stannite Cu₂CdSnS₄ [I4̄2m] by PET-MAD-S 1.6 (machine-learned potential) -> mean atomic volume 21 Å^3/atom
Ba₄AuGa [P4/mmm] by MACE-MPA-0 (machine-learned potential) -> mean atomic volume 43 Å^3/atom
MnGe₄S₂Se₃ [R3m] by PET-OMat-S (machine-learned potential) (remark: not the ground state) -> mean atomic volume 22 Å^3/atom
AlGa₃S₂Se₄ [Cm] by PBEsol -> mean atomic volume 27 Å^3/atom
AgAuCuSbTe4 [P222] by PET-MAD-S 1.6 (machine-learned potential) -> mean atomic volume 27 Å^3/atom
Pt₃In [R3̄m] by HSE06 -> mean atomic volume 16 Å^3/atom; vs lab value: Pt3In (Pm-3m): volume = 15.86 Å³/atom (diffraction)
KCdSbBr₃Cl₃ [P1] by PBEsol -> mean atomic volume 33 Å^3/atom
ScRu2GeP [I4mm] by TPSS -> mean atomic volume 16 Å^3/atom
Ir₃Al₅ [P2/m] by HSE12s+SOC -> mean atomic volume 16 Å^3/atom
MgIn₂Te₄ [I4/m] by LDA -> mean atomic volume 32 Å^3/atom
Zr₂VB₄ [Immm], +2.4% biaxial strain in the (001) plane by LDA -> mean atomic volume 11 Å^3/atom
B4NAs2Bi [I-4] by r²SCAN+SOC -> mean atomic volume 13 Å^3/atom
GaB₃As₃Sb [P3m1] by BLYP -> mean atomic volume 18 Å^3/atom
Ti₂AuNi₃Al₂ [P4̄m2] by r²SCAN-L -> mean atomic volume 14 Å^3/atom
KGeTaO₅ [C2/c] by r²SCAN -> mean atomic volume 14 Å^3/atom; vs lab value: KGeTaO5 (Pna21): volume = 15.31 Å³/atom (diffraction)
LiSc₂TaO₆ [R3], +1.5% biaxial strain in the (0001) plane by MACE-MPA-0 (machine-learned potential) -> mean atomic volume 12 Å^3/atom
K₂SiN₂ [I4/mmm] by r²SCAN -> mean atomic volume 22 Å^3/atom
AgAlSiO4 [I-4] by r²SCAN -> mean atomic volume 14 Å^3/atom
Mg3N2 [R-3c], at 8 GPa by PBEsol -> mean atomic volume 11 Å^3/atom
Bi₂O₂Se [I4/mmm], +1% uniaxial strain along [001] by TM -> mean atomic volume 18 Å^3/atom; vs lab value: unstrained Bi2O2Se (I4/mmm): volume = 18.49 Å³/atom (diffraction)
Ti2InSi [P4/mmm] by WC -> mean atomic volume 16 Å^3/atom
CaMgGe [P6₃mc] by PET-OMAD-S (machine-learned potential) -> mean atomic volume 23 Å^3/atom
BaMgHg₂Al₂ [P3̄m1] by HISS+SOC -> mean atomic volume 25 Å^3/atom
TaWS₃Te [P3m1] by rVV10 -> mean atomic volume 21 Å^3/atom